DFT results

AM05 run on Al2B4N5As (Cm), neutral Al vacancy (site 2 of 2), 24-atom cell finished: computed gap between filled and empty levels = 0.000 eV
LDA run on NbAuAl (P6̄m2, No. 187) finished: density of states within about 0.2 eV of the Fermi level = 0.657 states/eV per atom, mean Fermi velocity = 2.697 10⁵ m/s
r2SCAN run on rock salt lead polonide finished: lattice constant a = 6.667 Å, density = 9.329 g/cm³, mean distance to the nearest neighbour = 3.333 Å, shortest distance between two atoms = 3.333 Å [experiment: a = 6.59 Å (diffraction), density = 9.6 g/cm³ (halite)]
PBEsol run on PdAg₂GaF₆ (P1̄, No. 2) finished: density of states within about 0.2 eV of the Fermi level = 0.413 states/eV per atom, shear modulus (Hill average) = 17.95 GPa, Young's modulus (Hill average) = 49.32 GPa, Poisson's ratio (Hill average) = 0.374, longitudinal speed of sound in a polycrystal = 3.728 km/s, transverse speed of sound in a polycrystal = 1.673 km/s
r2SCAN run on kesterite Cu2ZnGeS4 (I-4), Mn substituting for Zn, 1 in 5 finished: net spin moment of the cell = 5 μB, largest spin moment on one atom = 4.248 μB
rVV10 run on AsS (P212121), neutral S interstitial, 32-atom cell, As-rich finished: formation energy = 0.09 eV
rMS-RPBEl run on Hf₂ZrC₃ (I4/mmm, No. 139) finished: computed band gap = 0.00 eV
PBEsol+DMFT run on VRhMn2Se8 (P-1) finished: largest lasting moment of a d shell in the paramagnet = 3.045 μB, largest instantaneous moment of a d shell = 3.303 μB
HSE06 run on Mg₃CdSn₂O₆ (Pm, No. 6) finished: computed widest gap near the Fermi level = 2.170 eV, computed gap between filled and empty levels = 2.170 eV
WC run on NaC (Immm), Mg substituting for Na, 1 in 16 (remark: doubtful) finished: net spin moment of the cell = 0.067 μB, largest spin moment on one atom = 0.006 μB
SG4 run on CaMgAu2 (P4/mmm), neutral Mg vacancy, 32-atom cell finished: density of states within about 0.4 eV of the Fermi level = 0.401 states/eV per atom
MACE-MPA-0 (machine-learned potential) run on In4Al3Sb7 (Cm), neutral Sb vacancy (site 3 of 7), 42-atom cell, from the pure elements finished: formation energy = 2.25 eV
r2SCAN run on HfPd₆Al (P4/mmm, No. 123), Zn_Pd defect (next to 4 Hf and 8 Pd), 1-in-24 replacement finished: density of states within about 0.4 eV of the Fermi level = 0.188 states/eV per atom
PET-MAD-S 1.6 (machine-learned potential) run on Ba₄AgZn (P4/mmm, No. 123) finished: shear modulus (Hill average) = 7.95 GPa, Young's modulus (Hill average) = 20.41 GPa, elastic constant C11 = 32.08 GPa, elastic constant C12 = 5.25 GPa, elastic constant C13 = 9.32 GPa, elastic constant C33 = 29.75 GPa
PET-OMat-S (machine-learned potential) run on MoPtPdNi (P4mm, No. 99) finished: formation energy = -0.15 eV per atom
LDA run on Mg₂RhAl₃ (P6₃/mmc, No. 194), Al_Rh⁰ defect, 36-atom cell, μ_i = μ_i(pure element) (remark: doubtful: it includes the strain energy of another functional's geometry) finished: formation energy = 2.09 eV